Computed values

Crystal; Symmetry; Case; measured; Functional; Remark; Result
Sc2GaAlN4; #156; V_N^0 defect (next to 1 Al and 3 Sc), supercell of 32 atoms; -; HSEsol; -; "computed largest gap near E_F 1.577 eV; computed E_LUMO − E_HOMO 0.642 eV; total magnetization of the cell 1 μB; highest spin magnetic moment among all atomic sites 0.124 μB"
In3Al5N8; #6; V_N^0 defect (site 6 of 8), supercell of 32 atoms; -; r2SCAN; doubtful: the moment doesn't fit the electron count, so bands are partly filled on this k-mesh; "computed largest gap near E_F 2.112 eV; computed E_LUMO − E_HOMO 0.000 eV"
CaPbTe2; #123; H_i^0 defect, supercell of 32 atoms; -; AM05; doubtful; computed largest gap near E_F 0.485 eV
Zn2GaAl3O8; #166; -; -; HSE06@PBE; -; "computed largest gap near E_F 5.478 eV; computed E_LUMO − E_HOMO 5.478 eV"
CaCdF4; #59; -; -; WC; -; "computed largest gap near E_F 4.017 eV; computed E_LUMO − E_HOMO 4.017 eV"
Sn3SiS8; -; neutral S vacancy (site 3 of 3) in a sheet, 24-atom cell; -; HSE06@PBE; -; "computed largest gap near E_F 1.117 eV; computed E_LUMO − E_HOMO 1.117 eV"
CdZn3O4; #38; O_i^0 defect, supercell of 32 atoms; CdZn3O4 (alloy, P63mc): band gap = 2.46 eV (film, near-band-edge luminescence); PW91; -; "computed largest gap near E_F 0.667 eV; computed E_LUMO − E_HOMO 0.667 eV"
aluminum thiophosphate; #16; -; -; HSE06@PBE; -; "computed largest gap near E_F 3.620 eV; computed E_LUMO − E_HOMO 3.620 eV"
Cd2SSe; #156; -; -; LDA; -; "computed largest gap near E_F 0.723 eV; computed E_LUMO − E_HOMO 0.723 eV"
Ru4GeSi3; R3; Ir substituting for Ru (next to 1 Ge, 6 Ru and 6 Si), 1 in 16; -; MS2; -; "computed largest gap near E_F 0.309 eV; computed E_LUMO − E_HOMO 0.000 eV"
Ge2Si3C5; #156; C_Ge^0 defect (site 1 of 2), supercell of 40 atoms; -; PBE+D3; -; "computed largest gap near E_F 1.648 eV; computed E_LUMO − E_HOMO 1.648 eV"
GeSi2; #1; -; -; GFN1-xTB (tight binding); -; "computed largest gap near E_F 0.369 eV; computed E_LUMO − E_HOMO 0.369 eV"
SnHfO4; #65; V_Hf^0 defect, supercell of 24 atoms; -; HSE06; -; "computed largest gap near E_F 2.884 eV; computed E_LUMO − E_HOMO 0.168 eV; total magnetization of the cell 3.999 μB; highest spin magnetic moment among all atomic sites 0.737 μB"
NaBH8O7; #2; -; -; PBE+D3(BJ); -; "computed largest gap near E_F 3.984 eV; computed E_LUMO − E_HOMO 3.984 eV"
hexagonal gallium phosphide; -; P_Ga^0 defect, 36-atom simulation cell, -1.5% equibiaxial strain parallel to (0001); GaP (P63mc): band gap = 2.19 eV (nanostructure, film, 10 K, photoluminescence excitation); PBE0@PBE; -; "computed largest gap near E_F 1.143 eV; computed E_LUMO − E_HOMO 1.143 eV"
GaAl3P2As2; #6; Si_Ga defect, 1/4 substitution; -; PBEsol; doubtful: the cell isn't fully relaxed; "computed largest gap near E_F 0.986 eV; computed E_LUMO − E_HOMO 0.000 eV"
PbTe; Fm-3m; -; band gap = 0.19 eV (rock salt, 4 K, earlier experiment); LDA; -; "computed largest gap near E_F 0.570 eV; computed E_LUMO − E_HOMO 0.570 eV"
SnPtS2Se2; P3m1; -; -; r2SCAN; -; "computed largest gap near E_F 0.636 eV; computed E_LUMO − E_HOMO 0.636 eV"
2H-tungsten ditelluride; -; +2.4% biaxial strain in the (0001) plane; WTe2 (1T' monolayer, Pmn21): band gap = 0.06 eV (monolayer, film, ARPES); PBE0@PBE; -; "computed largest gap near E_F 1.635 eV; computed E_LUMO − E_HOMO 1.635 eV"
Hf2S3Se; #156; -; -; PBE+D3(BJ); -; "computed largest gap near E_F 0.480 eV; computed E_LUMO − E_HOMO 0.480 eV"
Mg4CdZnO6; #10; V_O^0 defect (site 2 of 4), supercell of 24 atoms; -; PBEsol; -; "computed largest gap near E_F 1.755 eV; computed E_LUMO − E_HOMO 1.755 eV"
WSeTe; #187; In_W defect (next to 6 Se), 1/8 substitution; -; r2SCAN+rVV10; -; "computed largest gap near E_F 0.570 eV; computed E_LUMO − E_HOMO 0.000 eV"
InAl4Sb5; #8; -; -; HSE06; -; "computed largest gap near E_F 1.368 eV; computed E_LUMO − E_HOMO 1.368 eV"
SnSi5; #12; -; -; HSE06@PBE; -; "computed largest gap near E_F 0.632 eV; computed E_LUMO − E_HOMO 0.632 eV"